DFT (r2SCAN) predicts that Mn4Co5Ga (R-3m) (elements: metals) has an energy cost of the most favourable interchange of two atoms of different species of -0.14 eV. DFT (r2SCAN) predicts that CaNi3 (R-3m) has a ρ_calc of 6.33 g/cm3, a formation energy with respect to competing phases of -4 meV per atom, an E_coh of 4.13 eV atom⁻¹ and a Fermi-level density of states of 0.69 per eV per atom. r2SCAN+rVV10 gives CsCuO (I4/mmm) a rigidity modulus of 10 GPa and a Young's modulus E of 28 GPa. DFT-PBEsol predicts that Y2Ir2O7 (Fd-3m) has an E_f of -2.16 eV atom⁻¹. DFT (r2SCAN) gives La2Pt6Al (P-3m1) an E_f of -1.11 eV atom⁻¹. DFT (r2SCAN) gives the (101) surface of Sc5Sn4 (Pnma) a surface energy per unit area of 1.03 J/m2. DFT (r2SCAN) predicts that CuSi2Sb3 (Cc) has a ρ_calc of 5.08 g/cm3, a formation energy with respect to competing phases of 144 meV per atom and an E_coh of 3.35 eV atom⁻¹. DFT (r2SCAN) gives BaPtZn (Pnma) a total magnetic moment per atom of 0.00 Bohr magnetons per atom. the study of doping limits (r2SCAN, against HSE06's band edges) gives ZnNiF6 (R-3) an upper limit of the Fermi level under n-type doping, measured down from the CBM of -0.28 eV and a p-type Fermi-level pinning energy above the valence-band maximum of 0.54 eV. r2SCAN+rVV10 gives NbIr (P4/mmm) a calculated band gap Eg of 0.00 eV. In the lab, NbIr (phase not stated) shows a band gap of 0 eV (a metal, no gap). a fit to the RPA's screening (on r2SCAN's bands) gives Cs3TaO4 (Pnma) a screening parameter of 1.27 Å⁻¹. r2SCAN+rVV10 predicts that CrSiS3 (R-3) has an energy per unit area required to peel a layer from the bulk of 19.4 meV Å⁻² and an exfoliation energy E_exf (dispersion term omitted) of 3.97 meV Å⁻². HSEsol gives La15Mo8SbO48 (Cm) a calculated band gap with SOC of 3.86 eV, a ρ_calc of 5.55 g/cm3 and a formation energy with respect to competing phases of 83 meV per atom. DFT (r2SCAN) gives Zr4BN2(20-1) surface (C2/m) a surface energy per unit area of 1.96 J/m2. hybrid DFT (HSE06) predicts that Ga3AlP4 (I-42m) has a Nv*K* for holes (HSE06) of 2.2, a hole mass mh along the lowest-mass direction with the HSE06 hybrid functional of 0.55 mₑ, a maximum effective mass of holes over all directions with the HSE06 hybrid functional of 0.57 mₑ, a minimum same-k energy spacing between the topmost valence band and the next near the valence band maximum in HSE06 of 0.01 eV, an assured hole Fermi surface complexity factor (HSE06) of 2.2 and an assured HSE06 hole DOS effective mass of 0.96 mₑ. DFT (r2SCAN) gives stannite Cu2MgSnS4(001) surface (remark: on (001), next to Cu and S) a ΔE‡_diss from H2(g) (r²SCAN) of 1.598 eV and a r2SCAN dissociative adsorption energy of H2 (adjacent fragments) of 1.57 eV. DFT (r2SCAN) gives Ba2Sn3O8 (C2/m) a calculated smallest direct gap of 3.37 eV and a calculated band gap with SOC of 2.85 eV. r2SCAN, of the electrons alone, at long wavelengths predicts that anosovite-type Ta3N5 has a refractive index of 3.068 and a refractive index anisotropy (Δn) of 0.086. DFT (LDA) predicts that PbGe7(111) surface (P-43m) has a surface energy per unit area of 0.95 J/m2. r2SCAN+rVV10 predicts that Li5BaAg2 (Immm) has a particle elongation (Gibbs–Wulff construction) of 1.01, a flatness of the equilibrium crystal shape of 1.042, an average surface energy γ_avg of the Wulff particle of 0.57 J/m2, an energy of formation of a 5 nm nanocrystal of 0.028 eV atom⁻¹ and an equilibrium crystal shape (ECS) sphericity Ψ of 0.95. r2SCAN+rVV10 predicts that NaAsF6 (R-3) has a ρ_calc of 3.46 g/cm3, a formation energy with respect to competing phases of -187 meV per atom and an E_coh of 3.81 eV atom⁻¹. hybrid DFT (HSE06) predicts that beta-Tm2Si2O7 has a volume per atom of 12.6 Å³ per atom. Experimentally, Tm2Si2O7 (C2/m) has a volume of 12.69 Å³/atom (293 K, diffraction). DFT (r2SCAN) predicts that YHf2N3 (P-3m1) has an E_f of -1.94 eV atom⁻¹. r2SCAN+rVV10 predicts that AgCuSnTe3 (Cc) has a rigidity modulus of 17 GPa and a Young's modulus E of 46 GPa.